Simulation summary

- Y3IrAl3SnGe in P-6, hexagonal, under uniaxial strain of +1.5% in the [11-20] direction, other dimensions fixed: MACE-MPA-0 (machine-learned potential) total energy per atom referenced to zero strain 1.649 meV per atom, uniaxial normal stress (compression negative) 1.652 GPa
- BaAg2IrF8 in P2/m, monoclinic, +4.5% (100) biaxial strain: SevenNet-0 (machine-learned potential) average volume per atom 17.5 Å³/atom
- Lu2C in P-3m1, trigonal: DFT-r2SCAN density of states within about 0.2 eV of the Fermi energy 0.623 states/eV per atom, average v_F 2.530 10⁵ m/s, VRH shear modulus G 28.93 GPa, Hill Young's modulus E_H 76.95 GPa, C11 176.2 GPa, C12 53.19 GPa
- rutile MgF2 in P4_2/mnm, tetragonal: DFT-PBEsol calculated energy gap 6.92 eV [experiment: optical gap = 11.8 eV (single crystal, approximate one-photon absorption edge)]
- RhCo3 in P-6m2: MVS density of states within about 0.2 eV of the Fermi energy 0.794 states/eV per atom, average v_F 3.838 10⁵ m/s, near-E_F spin polarization -63.21 %, largest local magnetic moment (spin contribution) 1.957 μB
- SrRuS3 in Pnma: DFT-r2SCAN (remark: doubtful) average volume per atom 20.3 Å³/atom
- Ga7As6Sb in R3m, on the lattice of Ga7P6Sb: DFT-PBEsol calculated energy gap 0.17 eV
- HfPt2SSe5 in P3m1, trigonal: rev-vdW-DF2 average volume per atom 21.9 Å³/atom
- tetragonal BiOBr, -1.5% (001) biaxial strain: G0W0+BSE spectral reflectance at 589 nm 20.19 %, n at 589 nm 2.632 [experiment: BiOBr (layered BiOBr, P4/nmm): refractive index = 2.2 (nanostructure, at 1550 nm, in the basal plane, spectral ellipsometry)]
- Cs2ReF6 in P-3m1, +1.5% biaxial strain in the (0001) plane: OFR2 largest local magnetic moment (spin contribution) 2.508 μB
- CdZn5S4Te2 in R3, rhombohedral: DFT-r2SCAN ΔE_f -0.80 eV atom⁻¹
- In7P4As3 in R3m, rhombohedral, R3m ordering, 29% unlike pairs: GFN1-xTB (tight binding) C44 16.33 GPa, Poisson's ratio (Voigt–Reuss–Hill average) 0.356, Vickers hardness (empirical model) 2.940 GPa, polycrystalline longitudinal elastic wave velocity v_l 4.155 km s⁻¹, S-wave velocity of the polycrystalline material 1.967 km s⁻¹, θ_D from elastic constants 219.2 K
- MnGaAl in P4_2/mmc, tetragonal: DFT-PBEsol C13 56.67 GPa, C33 315.4 GPa, C44 79.43 GPa, largest local magnetic moment (spin contribution) 1.407 μB, Poisson's ratio (Voigt–Reuss–Hill average) 0.229, polycrystalline longitudinal elastic wave velocity v_l 6.337 km s⁻¹
- Ge3Si3N8 in R3, rhombohedral, under uniaxial strain of +3% in the [0001] direction, other dimensions fixed: DFT-HSE06 mean NN distance 1.771 angstrom, min. N–1NN distance 1.745 angstrom, maximum first-shell bond length around nitrogen 1.877 angstrom
- IF5 in Cmc2_1, orthorhombic, at a pressure of 2 GPa: HSE06+D3 length of lattice vector a 6.346 angstrom, b lattice parameter 6.811 angstrom, lattice constant c 8.279 angstrom, density 4.119 g/cm³, mean NN distance 1.862 angstrom, min. I–1NN distance 1.814 angstrom [experiment: IF5 (C2/c) at ambient pressure: density = 3.75 g/cm³ (273 K)]
- TiMo2Co in Imm2, orthorhombic, up-down-up-down spin configuration: DFT-PBEsol density of states within about 0.4 eV of the Fermi energy 1.009 states/eV per atom, largest local magnetic moment (spin contribution) 0.986 μB, energy relative to the state initialized with parallel spins -5.344 meV per Co atom